First-principles data

DFT (PBEsol) predicts that AgTiSnS4 in Imma (-1% uniaxial strain along [001]) has a computed band gap Eg of 0.00 eV.
r2SCAN+rVV10 gives hexagonal HfSSe in P6₃mc (uniaxial strain ∥ [11̄00]: -0.75%) a lattice constant c of 12.24 Å, a density of 6.714 g/cc, a mean nearest-neighbour distance of 2.574 Å, a d_min(Se–first shell) of 2.659 Å, a longest Se bond length in the first coordination shell of 2.666 Å and a mean transverse normal strain of 0.148 %.
DFT (PBEsol) predicts that rhombohedral CaSnO₃ in R3̄ (-1.5% biaxial strain parallel to (0001)) has an effective mass of electrons of 0.38 m_0.
mTASK gives tetragonal CsNaCd₂P₂ in P4mm (in the CsNaMg₂P₂ lattice) a computed band gap Eg of 1.95 eV.
DFT (PBEsol) gives cubic MnFeRhGe in F4̄3m a cell volume per atom of 12.3 Å³/atom.
DFT (r2SCAN) predicts that tetragonal Fe₇Pt in P4/mmm has a density of states within about 0.2 eV of the Fermi energy of 0.382 states/eV per atom, a spin polarization ratio near the Fermi energy of -34.85 % and a largest local spin magnetic moment μ_spin of 2.896 Bohr magnetons.
DFT (r2SCAN) predicts that trigonal Cu₂TiN₂ in P3̄m1 has a ΔHf of -0.47 eV atom⁻¹.
CHGNet 0.3.0 (machine-learned potential) predicts that monoclinic CrWN₂ in Cm ((001)-plane biaxial strain: -2.25%, cell clamped out of plane) has an E_strained − E_unstrained of 18.86 meV/atom and a direction-averaged in-plane stress σip (positive for tension) of -15.12 GPa.
DFT (PBEsol) predicts that MgZn2Bi2 in P-3m1 has a bulk modulus K of 45 GPa.
PET-OMat-S (machine-learned potential) gives TiAl2 in Cmmm (+0.75% biaxial strain in the (100) plane) a cell volume per atom of 16.1 Å³/atom. Experimentally, unstrained TiAl2 (Cmmm) has a volume of 16.09 Å³/atom (diffraction).
PET-MAD-S 1.6 (machine-learned potential) predicts that orthorhombic PtPd₂Ga in Fmmm has a bulk modulus K of 167 GPa.
LDA (VWN) gives tetragonal LaIr₂GeSi in I4mm a density of states within about 0.2 eV of the Fermi energy of 0.376 states/eV per atom.